Simulation summary

tetragonal V6Ga2C (I4/mmm, tetragonal), (100) in-plane biaxial strain of -1.5% | PET-MAD-S 1.6 (machine-learned potential) | volume per atom: 12.7 Å³ per atom
orthorhombic Pt3Cu7 (Amm2, orthorhombic) | EAM (force field) | volume per atom: 12.2 Å³ per atom
AgCu2AsSe4 (P-42m) | DFT-PBEsol | volume per atom: 19.9 Å³ per atom
orthorhombic ScAgZn6 (Cmmm, orthorhombic), P4/mmm site ordering | DFT-PBEsol | volume per atom: 15.2 Å³ per atom
tetragonal Y2NiAl4Ge2 (I4/mmm, tetragonal) | DFT-PBEsol | volume per atom: 18.0 Å³ per atom
tetragonal Na2InBS4 (I-4, tetragonal) | DFT-r2SCAN | volume per atom: 21.4 Å³ per atom
HfZrGa2 (C2), -1.5% biaxial strain in the (100) plane | SevenNet-0 (machine-learned potential) | volume per atom: 18.9 Å³ per atom
Ta2W5 (R-3m) | HISS | volume per atom: 16.3 Å³ per atom
monoclinic Bi2YInO6 (Pc, monoclinic) | DFT-r2SCAN | volume per atom: 14.8 Å³ per atom
β-SnS (Cmcm), +1% biaxial strain in the (010) plane | optB88-vdW | volume per atom: 26.0 Å³ per atom [experimental value: unstrained SnS (Pnma): volume 24.31 Å³/atom (diffraction)]
orthorhombic HfFePb (Pnma, orthorhombic) | DFT-r2SCAN | volume per atom: 18.6 Å³ per atom
YScGa2O6 (P-3) | DFT-r2SCAN | volume per atom: 11.6 Å³ per atom
ZnIn2SnSb4 (Fmm2) | DFT-r2SCAN | volume per atom: 33.4 Å³ per atom
trigonal Hf2Zr2C2SeS (P3m1, trigonal), ordered P3m1 structure with 5% unlike-atom pairs | PET-OMat-S (machine-learned potential) | volume per atom: 15.8 Å³ per atom
CaNiF6 (R-3), +3.6% biaxial strain in the (11-20) plane | MACE-MPA-0 (machine-learned potential) | volume per atom: 15.7 Å³ per atom
rhombohedral Nb3Mo3SiGe (R3, rhombohedral) | DFT-PBEsol | volume per atom: 15.4 Å³ per atom
TiNb2 (Cmcm), +1% biaxial strain in the (100) plane | DFT-PBEsol | volume per atom: 17.2 Å³ per atom
orthorhombic Ca2RuPdZn (Imm2, orthorhombic) | DFT-r2SCAN | volume per atom: 20.7 Å³ per atom
tetragonal UCuSb2 (P4/nmm, tetragonal) | DFT-PBEsol | volume per atom: 21.4 Å³ per atom
tetragonal Be4ZnTe5 (I-4m2, tetragonal) | GFN1-xTB (tight binding) | volume per atom: 22.8 Å³ per atom
rhombohedral Cu3NbS3Se (R3m, rhombohedral) | PET-OMat-S (machine-learned potential) | volume per atom: 21.5 Å³ per atom
M-gadolinium niobate, (001) in-plane biaxial strain of +3% | DFT-PBEsol | volume per atom: 12.8 Å³ per atom
cubic Ru3Ge (Pm-3m, cubic) | DFT-HSE06 | volume per atom: 14.1 Å³ per atom
orthorhombic Sr2IrPtGa4 (Amm2, orthorhombic), (001) in-plane biaxial strain of -1.5% | DFT-PBEsol | volume per atom: 20.8 Å³ per atom